Simulation summary

Within GFN1-xTB (tight binding), rhombohedral ordered GaP0.75Sb0.25 (space group R3m, rhombohedral) is found to have a volume of 24.0 Å³/atom.
Within PET-OMat-S (machine-learned potential), Pt5Ni3Ge2Si6 (space group Pm) (+2.4% uniaxial strain along [100]) is found to have a volume of 14.6 Å³/atom.
Within DFT-PBE, tetragonal Sn2Ni2La (space group P4/nmm, tetragonal) is found to have a volume of 20.6 Å³/atom.
half-Heusler BiMgLi (space group F-43m, cubic) was studied in revPBE, where its volume equals 27.2 Å³/atom.
Within PET-OMat-S (machine-learned potential), wurtzite LiI (ε_biax = +1.2% in the (0001) plane) is found to have a volume of 33.9 Å³/atom. Measurements on unstrained LiI (Fm-3m) find a volume of 27.00 Å³/atom (diffraction).
Within MACE-MPA-0 (machine-learned potential), rhombohedral BiTe3 (space group R3m, rhombohedral) is found to have a volume of 33.5 Å³/atom.
tetragonal PbAs2Sb2O9 (space group I4/mmm, tetragonal) was studied in PET-OMat-S (machine-learned potential), where its volume equals 15.5 Å³/atom.
GaAl2As3 (space group P3m1) (+1.2% biaxial strain in the (0001) plane) was studied in DFT-r2SCAN, where its volume equals 23.4 Å³/atom.
Within MACE-MPA-0 (machine-learned potential), tetragonal NiCoFe2 (space group P4mm, tetragonal) (+0.75% uniaxial strain parallel to [100]) is found to have a volume of 11.5 Å³/atom.
Co3O4 (space group Fd-3m) was studied in DFT-r2SCAN (remark: doubtful), where its volume equals 10.0 Å³/atom. As measured, Co3O4 (Fd-3m) has a volume of 9.37 Å³/atom (diffraction).
tetragonal ZrSiSe (space group P4/nmm, tetragonal) was studied in DFT-PBEsol, where its volume equals 18.0 Å³/atom. When it is measured, the volume is 18.30 Å³/atom (diffraction).
Within PBE+U, monoclinic MnSr2SeO6 (space group C2/m, monoclinic) is found to have a volume of 12.4 Å³/atom.